First-principles data

According to r2SCAN+U, Li3Cr2O5 (P-1) has a computed band gap of 0.42 eV.
According to GW (G0W0 from r2SCAN), SiBPO6 (P1, #1) (start: r²SCAN) has a computed band gap of 10.07 eV.
According to r2SCAN+rVV10, Cs2BiSbSe4 (P21) has a computed band gap of 1.42 eV.
According to DFT-r2SCAN, KLaNbMoO6 (P21) has a computed band gap of 0.00 eV.
According to DFT-r2SCAN, NiWB (Cmcm, #63) has a computed band gap of 0.00 eV.
At the DFT-HSE06 level, CsLuW2O8 (P-3m1) shows a computed band gap of 6.35 eV.
According to DFT-r2SCAN, IrYbGe (P4/nmm, #129) has a computed band gap of 0.00 eV.
According to DFT-r2SCAN, LaPd2Al3 (Cmcm) has a computed band gap of 0.00 eV. Experimentally, LaPd2Al3 (P6/mmm) has a band gap of 0 eV (a metal, no gap).
According to r2SCAN+rVV10, Cs2GeS3 (C2/m, #12) has a computed band gap of 2.81 eV.
At the DFT-HSE06 level, V2Cs3O5F4 (P1, #1) shows a computed band gap of 3.94 eV.
At the DFT-HSE06 level, Rb4Ge9 (I4mm, #107) shows a computed band gap of 1.78 eV.
At the DFT-HSE06 level, RbTlPbO2 (P21/c) shows a computed band gap of 2.16 eV.
At the an optimally tuned hybrid with spin-orbit coupling level, chalcopyrite copper aluminum sulfide (I-42d, #122) shows a computed band gap of 3.54 eV. In experiments on it, the band gap is 3.5 eV (chalcopyrite, direct).
At the DFT-r2SCAN level, RbPF6 (rubidium hexafluorophosphate) (P63mc, #186) shows a computed band gap of 8.50 eV.
According to DFT-HSE06, Mo3SiO8 (P3m1, #156) has a computed band gap of 2.30 eV.
At the DFT-r2SCAN level, CdSb2O6 (P63/mcm) shows a computed band gap of 2.25 eV. When CdSb2O6 (P-31m) is measured, the optical gap is 3.48 eV (at an unstated temperature, from a diffuse-reflectance Tauc plot, on a powder).
According to DFT-HSE06, VTl3O6 (Cm, #8) has a computed band gap of 1.38 eV.
According to DFT-r2SCAN, ReBaO3 (C2/m, #12) has a computed band gap of 0.82 eV.
At the DFT-HSE06 level, Mo2TeBr5 (C2/m, #12) shows a computed band gap of 2.11 eV.
At the r2SCAN+U level, TiUCaO6 (P4/nmm, #129) (no spin) shows a computed band gap of 2.24 eV.
According to DFT-HSE06, RbBaAlF6 (P63mc) has a computed band gap of 9.90 eV.
At the r2SCAN+U+rVV10 level, CrV2F6 (P21/c) shows a computed band gap of 1.73 eV.
According to DFT-HSE06, MnC2N2 (P42nm, #102) has a computed band gap of 5.20 eV.
According to DFT-HSE06, WLiCsS4 (I-4, #82) has a computed band gap of 2.86 eV.